DFT (PBE) predicts that ordered Si$_{0.5}$Ge$_{0.5}$ (P3m1) (under 3 GPa) has a volume of 21 Å³/atom.

GFN1-xTB (tight binding) gives ordered In$_{0.8}$Al$_{0.2}$P (R3m) a volume of 25 Å³/atom.

DFT (PBE) gives titanium dioxide-II (+1.5% biaxial strain parallel to (100), zero out-of-plane strain) a directional harmonic mean hole mass ⟨1/m$_{h}$*⟩⁻¹ of 1.530 m0, an energy relative to the unstrained structure of 5.853 meV atom⁻¹ and an avg. in-plane stress (+ = tension) of 6.232 GPa. In experiments on unstrained TiO2 (anatase, I41/amd), the hole mass is 0.8 m_e.

GFN1-xTB (tight binding) predicts that 4H-germanium (P6$_{3}$/mmc) (remark: without LO-TO splitting) has a highest phonon wavenumber at q = 0 (without LO–TO splitting) of 228 cm^-1. In experiments on Ge (Fd-3m), the highest zone-centre phonon is 300 cm⁻¹ (at room temperature, by Raman spectroscopy, on intrinsic Ge).

DFT (PBEsol) predicts that Co$_{2}$OTe (P3m1) (uniaxially strained by +1.2% along [11$\bar{2}$0]) has a volume of 15 Å³/atom.

rev-vdW-DF2 predicts that PbGe$_{2}$SnTe$_{5}$ (P3m1) (ε$_{biax}$ = +1% in the (0001) plane) has an out-of-plane strain ε$_{⊥}$ for the (0001) orientation of -1.381 %.

DFT (PBEsol) predicts that Pd$_{2}$Ge (Pnma) has a calculated VBM–CBM gap of 0.0 eV.

DFT (PBEsol) predicts that ordered Pt$_{2}$Ge$_{0.25}$Si$_{0.75}$ (Pm) has a DOS within ~0.4 eV of E$_{F}$ of 0.167 states/eV per atom.

WC gives Sr$_{2}$MnO$_{4}$ (I4/mmm) a maximum atom-resolved spin moment of 2.529 Bohr magnetons. In experiments on Sr2MnO4 (I4/mmm), the ordered moment is 2.42 μB (K2NiF4 type, for Mn, along c, neutron diffraction).

DFT (PBEsol) gives a two-dimensional structure of VSnS$_{4}$ (fixed NbSnS$_{4}$ cell) a net magnetic moment μ of 0.1 μB per atom.

DFT (PBE) predicts that ordered In$_{0.5}$Ga$_{1.5}$O$_{3}$ (R$\bar{3}$) (R$\bar{3}$ atomic arrangement with 50% mixed pairs) has a total energy with respect to the R3-ordered phase of 8.146 meV atom⁻¹.

r2SCAN meta-GGA predicts that ordered In$_{0.5}$Al$_{1.5}$O$_{3}$ (Cm) (remark: doubtful) has a directional harmonic mean hole mass ⟨1/m$_{h}$*⟩⁻¹ of 1.742 m0.

PBE+U gives CaMnGe$_{2}$O$_{7}$ (Ama2) an a of 7.294 Å, a b-axis length of 15.54 Å and a lattice parameter c of 5.408 Å.

MACE-MPA-0 (machine-learned potential) gives CdIn2O4 (Fd-3m) (on the lattice of ZnIn2O4) a lowest zone-center optical phonon frequency (negative if imaginary) of 64.77 cm^-1.

PET-OMat-S (machine-learned potential) predicts that Co$_{2}$PtPd$_{2}$Ni$_{3}$ (Pmm2) has an E$_{f}$ of 0.0 eV per atom.

GFN1-xTB (tight binding) predicts that In$_{3}$Ga$_{2}$AlP$_{6}$ (P3m1) has a VRH shear modulus G of 30.37 GPa, a Young's modulus E in the Hill approximation of 79.57 GPa, a C11 of 110.1 GPa, a C12 of 49.52 GPa, a C13 of 41.59 GPa and a C33 of 145.5 GPa.